Compound, Symmetry, Case, experimental value, Method, Remark, Calculated Eg^dir [eV]
Al2NP, "R3m, rhombohedral", "(11-20) surface, 6.9 Å thick film", -, HSE06, -, 2.233
BN, P-6m2, -, "BN (hexagonal layered, P63/mmc): smallest direct gap = 6.36 eV (film, 300 K, photocurrent excitation spectroscopy)", PBE, -, 4.344
ordered Si0.5Sn0.5, "F-43m, cubic", "(110) surface, d_slab = 6.4 Å, hydrogen termination", -, PBE, -, 1.496
ordered BiSbSe1.5S0.5Te, "Pm, monoclinic", "2D form, 1-layer slab", -, HSE06+D3(BJ), -, 1.814
trigonal Te, "P3_121, trigonal", "(0001) surface, 11.9 Å thick film", "bulk Te (P3121): band gap = 0.32 eV (300 K, direct)", SCAN, doubtful: the gap is so narrow that the bands may be crossed or inverted, 0.554
ZnO, -, "film with its surfaces parallel to the (110) planes, approx. thickness 10 Å, Mg instead of the outermost Zn", -, PBE, -, 1.405
InS, P63/mmc, "sheet, 3 layers", "bulk InS (Pnnm): smallest direct gap = 2.44 eV (single crystal, 300 K, optical measurements)", vdW-DF-C09, -, 1.218
GeSiN2O, "P2_1, monoclinic", -, -, PBEsol, -, 3.817
orthorhombic tridymite (SiO2), "C222_1, orthorhombic", -, "SiO2 (P42/mnm): optical gap = 8.75 eV (single crystal, 290 K, optical absorption threshold)", PBE, -, 5.496
CuI, "P3m1, trigonal", -, CuI (F-43m): band gap = 3.0 eV, LDA, -, 1.464
arsenopyrite (FeAsS), -, "(010) surface, 8.4 Å thick film", bulk FeAsS (P21/c): band gap = 0.78 eV, HSE06, "doubtful: the step to a band edge, which was taken from another method's bands, may not hold here", 1.023
Zn3O2S, "Imm2, orthorhombic", "(100) surface, 7.0 Å thick film", -, HSE06@PBE, -, 3.244
rutile SnO2, -, "(100) surface, 4.8 Å thick film", bulk SnO2 (P42/mnm): band gap = 3.5 eV (approximate), PBEsol, -, 2.006
Na4OBr2, "I4/mmm, tetragonal", "(001) surface, 14.5 Å thick film", -, PBE, -, 2.224
SnSi2Ge3, Imm2, "(010) surface, 12.1 Å film, hydrogen-capped", -, PBE0@PBE, -, 1.889
BiSb3S3Te3, "Cm, monoclinic", -, -, HSE06@PBE, -, 0.476